## MgTlO6Br (P312)
DFT (PBEsol) results
V/N: 11.6 Å³ per atom

## ZnTl3AsSe4 (P1), ε_biax = +0.5% in the (001) plane
HSE06 hybrid DFT results
V/N: 29.6 Å³ per atom

## LaIrSbO6 (P312), ε_biax = -4.5% in the (0001) plane
DFT (PBEsol) results
V/N: 13.4 Å³ per atom

## CdPb4Te5 (I4/mmm)
r2SCAN meta-GGA results
V/N: 33.7 Å³ per atom

## Sr3Sc2O6 (I4/mmm)
HSE06 hybrid DFT results
V/N: 15.1 Å³ per atom

## Li2CdGe (Fm-3m)
rVV10 results
V/N: 16.9 Å³ per atom

## SrAg2GeSi (I4mm)
MS-PBEl results
V/N: 20.8 Å³ per atom

## C6H11AuCl2S3 (P212121), -1% uniaxial strain along [001]
r2SCAN+D3(BJ)-ATM results
V/N: 12.1 Å³ per atom
lab value: unstrained C6H11AuCl2S3 (P212121): volume 12.50 Å³/atom (173 K, diffraction)

## CrRh4RuAl2 (P4/mmm)
r2SCAN meta-GGA results
V/N: 13.6 Å³ per atom

## Zr2Co3Ni (R-3m)
PET-OMAD-S (machine-learned potential) results
V/N: 13.2 Å³ per atom

## SrCaNb2O6 (I-42m)
r2SCAN meta-GGA results
V/N: 12.8 Å³ per atom

## V2Mn4GeSi (P4/mmm), P4/mmm ordering, 67% unlike pairs
MACE-MPA-0 (machine-learned potential) results
V/N: 11.9 Å³ per atom

## Rb2Ag2HfTe4 (C2/m), ε_biax = +2% in the (001) plane
SOGGA results
V/N: 30.7 Å³ per atom

## In2Ga2As3Sb (Cm)
r2SCAN meta-GGA results
V/N: 27.2 Å³ per atom

## Gd3SbO3 (C2/m), at 5 GPa
r2SCAN meta-GGA results
remark: not the ground state
V/N: 18.4 Å³ per atom
lab value: Gd3SbO3 (C2/m) at ambient pressure: volume 19.30 Å³/atom (293 K, diffraction)

## Co6Al5Ga3 (Pm), Pm order with 42% unlike pairs
PET-OMat-S (machine-learned potential) results
V/N: 13.1 Å³ per atom